Simulation summary

cristobalite-type BPO4 (I-4), +0.8% biaxial strain in the (001) plane / GGA-PBEsol / volume 10.8 Å³/atom; vs experiment: unstrained BPO4 (I-4): volume 10.38 Å³/atom (diffraction)
tetragonal Ge₃Sn (No. 115) / GGA-PBE / volume 26.9 Å³/atom